Ba3Hg2Cd2As4 (barium mercury cadmium arsenide) (space group P-3m1) | WC | energy of formation: -0.76 eV per atom
Hg3STe2 (space group C2) | MACE-MPA-0 (machine-learned potential) | volume: 32.2 Å³ per atom
AuO2RbSe (space group C2/c) | PBEsol | energy of formation: -0.66 eV per atom
WN2 (space group P-6m2), -2.4% biaxial strain in the (10-10) plane | HSE06 | calculated band gap: 1.51 eV
TaPd2 (space group Cmcm) | HSE06 (remark: doubtful) | density of states within about 0.4 eV of the Fermi level: 0.331 states/eV per atom | shear modulus (Hill average): 69.44 GPa | Young's modulus (Hill average): 189.1 GPa | highest zone-centre vibration of the computed cell: 225.3 cm⁻¹ | Poisson's ratio (Hill average): 0.361 | longitudinal speed of sound in a polycrystal: 4.804 km/s
Zr4NiGe (space group I422) | WC | density of states within about 0.2 eV of the Fermi level: 1.183 states/eV per atom
W5VN6 (tungsten vanadium nitride) (space group P-6m2) | r²SCAN | volume: 9.9 Å³ per atom
AlCoH2O4 (space group Cm) | HSE06 | calculated band gap: 3.86 eV
Li4BaP2 (lithium barium phosphide) (space group R-3m), on the lattice of Li4BaAs2 | vdW-DF-cx | calculated smallest direct gap: 1.308 eV
orthorhombic Ba2In2O5, +1% biaxial strain in the (001) plane | r2SCAN+D3(BJ)-ATM | calculated smallest direct gap: 1.351 eV [experiment: Ba2In2O5 (Ima2): optical gap = 2.94 eV (at an unstated temperature, by diffuse reflectance spectroscopy, on a polycrystal)]
ordered Sr0.75Ca0.25SbN (space group Cm) | r²SCAN | volume: 23.3 Å³ per atom
Cu3PS4 (space group Pmn21), -1% biaxial strain in the (010) plane | MS0 | calculated band gap: 1.60 eV
CaAg2Au3 (space group R3m) | PBEsol | energy of formation: -0.36 eV per atom
CGe4Si5 (space group I-4m2), at 12 GPa | r²SCAN | density of states within about 0.2 eV of the Fermi level: 0.040 states/eV per atom
NaSrSb (sodium strontium antimonide) (space group F-43m) | RPA@r2SCAN | energy of formation: -0.95 eV per atom
SrAl2O4 (strontium aluminum oxide) (space group Pnma), at 10 GPa | r²SCAN (remark: without LO-TO splitting) | top optical phonon: 807 cm⁻¹
La2PdCuGe2 (lanthanum palladium copper germanide) (space group P-6m2) | PET-OMat-S (machine-learned potential) | bulk modulus: 76 GPa
BaB2GeO6 (space group R-3) | PBEsol | calculated smallest direct gap: 4.567 eV
TiV2Au (space group F-43m) | PBEsol | elastic Debye temperature: 287.3 K
WN (tungsten nitride) (space group P63mc) | r²SCAN | volume: 11.7 Å³ per atom [experiment: WN (P-6m2): volume = 10.23 Å³/atom (diffraction)]
ordered AlTeCl0.5Br0.5 (space group Cm) | BLYP+D3 | energy of formation: -1.20 eV per atom
ZnSnO3 (zinc tin oxide) (space group Pnma) | r²SCAN | energy of formation: -1.70 eV per atom
ordered Cd0.6Zn0.4S0.8Se0.2 (space group R3m) | Stillinger-Weber (force field) | bulk modulus: 74 GPa
SrCa2As2 (strontium calcium arsenide) (space group P-3m1) | mBEEF | volume: 31.2 Å³ per atom
MgTl2Se4 (magnesium thallium selenide) (space group P-42m) | PBEsol | volume: 28.7 Å³ per atom
ordered Ba0.5Sr0.5SbO2Cl (space group Amm2) | LDA | mean electron mass: 0.74 electron masses
ordered Si0.1Ge0.9 (space group I-4m2) | PBEsol | shear modulus (Hill average): 50.37 GPa | Young's modulus (Hill average): 121.9 GPa | elastic constant C11: 144.4 GPa | elastic constant C12: 20.67 GPa | elastic constant C13: 45.37 GPa
RuIn3 intermetallic (space group P42/mnm), +2.4% biaxial strain in the (110) plane, other dimensions held | PBEsol | calculated smallest direct gap: 0.461 eV
ordered AlSnSe1.5S0.5 (space group Fmm2), -4.5% uniaxial strain along [010] | LDA (remark: without LO-TO splitting) | top optical phonon: 447 cm⁻¹
ordered MgSe0.5Te0.5 (space group R-3m) | PET-MAD-S 1.6 (machine-learned potential) | energy of formation: -1.20 eV per atom
MgSc2SnO6 (magnesium scandium tin oxide) (space group R3) | HISS | calculated smallest direct gap: 6.564 eV
YScIn2N4 (yttrium scandium indium nitride) (space group P4mm), -1% uniaxial strain along [001] | PET-OMAD-S (machine-learned potential) | volume: 12.7 Å³ per atom